First-principles data

| formula | space group | system | functional | remark | result | experiment |
|---|---|---|---|---|---|---|
| ordered Ba0.5Sr0.5PF5 | Imm2, No. 44 | at the lattice parameters of BaSrB2F10 | WC | - | computed band-gap energy 4.01 eV | - |
| BaCeMn2O6 | P4/mmm | - | PBEsol | - | average volume per atom 11.5 Å^3/atom | - |
| ordered Ga0.25Al0.75P0.5Sb0.5 | Amm2, No. 38 | - | HSE06 | - | computed band-gap energy 1.13 eV | - |
| Zr2VCo2Cu | P1 | - | r2SCAN+rVV10 | - | electronic density of states near the Fermi level (within about 0.4 eV) 0.998 states/eV per atom; configurational energy (C2/m ordering taken as zero) -5.044 meV/atom | - |
| C2H5N7O4 | P21/c | at 1 GPa | r2SCAN+D3(BJ) | without LO-TO splitting | highest-frequency Γ mode without LO–TO splitting 3424 cm^-1 | - |
| MgAg2SiTe4 | I-42m, No. 121 | -1% [110] uniaxial strain | N12 | - | electron effective mass m* 0.11 mₑ | - |
| SrCd2Au2Al2 | R-3m | - | HSE06 | - | frequency of the lowest Γ-point optical mode (negative values denote imaginary frequencies) 47.01 cm^-1 | - |
| D022 VPt3 | - | - | r²SCAN | - | average volume per atom 14.7 Å^3/atom | volume 14.58 Å³/atom (diffraction) |
| YPd2Bi | Pm-3m | - | WC | doubtful: it includes the strain energy of another functional's geometry | E_form -0.66 eV atom⁻¹ | - |
| CdMgS2 | Cmc21 | - | TPSSh | - | computed band-gap energy 2.05 eV | - |
| Lu4Co2NiZn | R-3m | - | HSE06 | - | computed band-gap energy 0.00 eV | - |
| TiCo4Ge3 | I4/mmm, No. 139 | - | PET-OMat-S (machine-learned potential) | - | Hill shear modulus 38.88 GPa; E_Hill 107.8 GPa; elastic stiffness constant C11 225.8 GPa; elastic stiffness constant C12 101.3 GPa; elastic stiffness constant C13 144.9 GPa; elastic stiffness constant C33 186.3 GPa | - |
| C14H20MnN2S10 | P-1, No. 2 | - | PBEsol+SOC | - | largest local spin magnetic moment μ_spin 4.307 μ_B; maximum absolute local orbital moment 0.004 μ_B | - |
| In2CS | P-4m2 | - | PET-OMat-S (machine-learned potential) | - | average volume per atom 21.3 Å^3/atom | - |
| ordered Sc4As0.5P0.5Bi3 | Immm, No. 71 | biaxial ε_∥ = -0.5%, (100) plane | r²SCAN | - | average volume per atom 25.0 Å^3/atom | - |
| MgHgSn2P4 | I-4 | - | LDA | - | computed band-gap energy 0.44 eV | - |